Task: estimate the PBEsol result for Y2Pt2Ga2Sn (P1).
Answer: average volume per atom 20 Å³ per atom

Q: What does PBEsol give for VIn3O6 (R3)?
A: The average volume per atom is 12 Å³ per atom.

Q: What does r²SCAN give for Ni8Pd2AlGa5 (I4/mmm)?
A: The average volume per atom is 12 Å³ per atom.

Q: What does PBEsol give for SrAgCu (P-6m2)?
A: The average volume per atom is 23 Å³ per atom.

Task: estimate the SevenNet-l3i5 (machine-learned potential) result for NbW3Mo2 (Imma).
Answer: average volume per atom 16 Å³ per atom

Experiment gives Ba2WO3F4 (Cc) a volume of 15.59 Å³/atom (diffraction).
Task: estimate the PBEsol result for Ba2WO3F4 (Cc).
Answer: average volume per atom 15 Å³ per atom

Q: What does MACE-MPA-0 (machine-learned potential) give for Nb5Se4 (I4/m)?
A: The average volume per atom is 19 Å³ per atom.

Q: What does N12 give for CuAgZnSiS2Te2 (C2)?
A: The average volume per atom is 23 Å³ per atom.

Task: estimate the PBEsol result for Mg2Ga2Al3 (C2/m).
Answer: average volume per atom 18 Å³ per atom

Task: estimate the HISS result for Li2AlPt3Pd6 (C2/m).
Answer: average volume per atom 14 Å³ per atom

Task: estimate the MACE-MPA-0 (machine-learned potential) result for Co4PtNi2 (R3m).
Answer: average volume per atom 12 Å³ per atom

Q: What does r²SCAN give for MgHgTe2 (Pmn21)?
A: The average volume per atom is 35 Å³ per atom.

Task: estimate the MACE-MPA-0 (machine-learned potential) result for FeCoPt2Ni3 (P2/m).
Answer: average volume per atom 13 Å³ per atom

Task: estimate the r²SCAN result for Fe5Co6In (C2/m).
Answer: average volume per atom 12 Å³ per atom

Q: What does HSE06 give for SrCl4 (P-1)?
A: The average volume per atom is 31 Å³ per atom.

Task: estimate the rev-vdW-DF2 result for Ti2F3Br3 (Amm2).
Answer: average volume per atom 23 Å³ per atom